{"formula": "BaSrHfTiO6", "sg": "Pmmm", "xc": "DFT-PBE", "volume [Å³/atom]": 13.7}
{"formula": "MoPt₅", "sg": "Cm, #8", "case": "biaxially strained by +2% in the (001) plane", "xc": "MEAM (force field)", "volume [Å³/atom]": 15.2}
{"formula": "SnGe₄STe₄", "sg": "R3m, #160", "case": "ε_[112̄0] = +0.5%, uniaxial", "xc": "rev-vdW-DF2", "volume [Å³/atom]": 27.2}
{"formula": "EuNi₂GaSi", "sg": "I4mm, #107", "xc": "DFT-PBE", "volume [Å³/atom]": 16.7}
{"formula": "Li₅BiO", "sg": "F4̄3m, #216", "case": "under 8 GPa", "xc": "PET-OMAD-S+D3(BJ) (machine-learned potential)", "volume [Å³/atom]": 12.9}
{"formula": "normal spinel MgGa₂O₄", "case": "under 6 GPa", "xc": "DFT-PBEsol", "volume [Å³/atom]": 10.1}
{"formula": "Tm12Mn5Sb", "sg": "Immm", "xc": "DFT-PBE", "volume [Å³/atom]": 24.0}
{"formula": "beta-Y2Si2O7", "sg": "C2/m", "experiment": "volume 12.91 Å³/atom (100 K, diffraction)", "xc": "SevenNet-l3i5 (machine-learned potential)", "volume [Å³/atom]": 13.4}
{"formula": "PtGe₂Se₃", "sg": "Immm, #71", "xc": "SevenNet-l3i5 (machine-learned potential)", "volume [Å³/atom]": 21.2}
{"formula": "Pd7Ga3", "sg": "C2/m", "case": "-1% biaxial strain in the (001) plane", "xc": "DFT (r2SCAN)", "volume [Å³/atom]": 14.5}
{"formula": "Al₂PAs", "sg": "R3m, #160", "xc": "SevenNet-l3i5 (machine-learned potential)", "volume [Å³/atom]": 22.0}
{"formula": "Ba₂MnVO₆", "sg": "P4/mmm, #123", "xc": "MACE-MPA-0 (machine-learned potential)", "volume [Å³/atom]": 13.1}
{"formula": "InGaAl₂P₄", "sg": "Pmm2, #25", "xc": "DFT-PBEsol", "volume [Å³/atom]": 21.5}
{"formula": "ZrCoSi2", "sg": "Pmn21", "xc": "DFT-PBEsol", "volume [Å³/atom]": 13.9}
{"formula": "Ta₂GeSi₃", "sg": "C2, #5", "xc": "DFT-PBEsol", "volume [Å³/atom]": 14.8}
{"formula": "TiO₂", "sg": "P4₂/nmc, #137", "experiment": "TiO2 (P42/mnm): volume 10.41 Å³/atom (diffraction)", "xc": "DFT (r2SCAN)", "volume [Å³/atom]": 9.8}